DFT results

formula	space group	case	method	remark	result	measured
tetragonal In2SbAs	No. 115	-	DFT (PBEsol)	-	volume 31.3 Å³/atom	-
trigonal GeSi4C	No. 156	point defect In_{Ge}, under -2% of biaxial strain in the (0001) plane (on the ordered crystal's own axes), 1 in 4	DFT (PBEsol)	-	substitution energy 1.10 eV	-
monoclinic Ta3Ge5Si	No. 5	point defect Hf_{Ta} (next to 7 Ge and 3 Si), 1 in 9	rev-vdW-DF2	-	density of states within about 0.4 eV of the Fermi level 0.302 states/eV per atom	-
HfSi	-	(10-10) film, about 13 Å thick	RPBE	-	density of states within about 0.2 eV of the Fermi level 0.261 states/eV per atom	-
orthorhombic MoTa	No. 65	(010) face, 13.8 Å film	DFT-LDA	-	work function 4.90 eV	-
6R-TaS2	No. 160	nanosheet, 3 layers	DFT (PBEsol)	-	density of states within about 0.2 eV of the Fermi level 0.541 states/eV per atom	-
rhombohedral ScBiSe2Te	No. 160	nanosheet, 1 layer	DFT (r2SCAN)	doubtful	electron affinity 5.00 eV	-
rhombohedral Ge3Si3N8	No. 146	point defect C_{N} (next to 3 Si), 1 in 16	DFT (PBEsol)	-	net spin moment of the cell 1 μB; largest spin moment on one atom 0.374 μB	-
spinel In2MgO4	No. 227	-	DFT (r2SCAN)	-	highest zone-centre vibration of the computed cell 596.3 cm⁻¹	-
WTi3Si4	Pmm2	-	DFT (r2SCAN)	-	lattice constant a 3.001 Å; lattice constant b 8.125 Å; lattice constant c 4.843 Å	-
trigonal Al2TaTi5C4	No. 156	point defect Zn_{Al} (next to 6 Al, 3 Ta and 3 Ti), 12.5% Zn	DFT (PBEsol)	-	density of states within about 0.4 eV of the Fermi level 0.337 states/eV per atom	-
vacancy-ordered double perovskite SnCs2I6	-	(111) face, 20.9 Å film	DFT (r2SCAN)	-	electron affinity 5.33 eV	-
trigonal HfSSe	No. 156	point defect Vac_{S}[0], 27-atom cell, from the pure elements	optB88-vdW	doubtful: it includes the strain energy of another functional's geometry	defect formation energy 4.44 eV	-
AuCu4Al5	Cm	-	DFT (r2SCAN)	-	calculated band gap 0.00 eV	-
calcite-type InBO3	No. 167	point defect N_{O}, 16.7% N	HSE06@PBE	-	calculated widest gap near the Fermi level 2.429 eV; calculated gap between filled and empty levels 2.429 eV; net spin moment of the cell 1 μB; largest spin moment on one atom 0.295 μB	undoped InBO3 (R-3c): band gap 5.4 eV (powder)
trigonal Zn2HgCdS4	No. 156	-	HSE06@PBE	-	calculated smallest direct gap 1.562 eV	-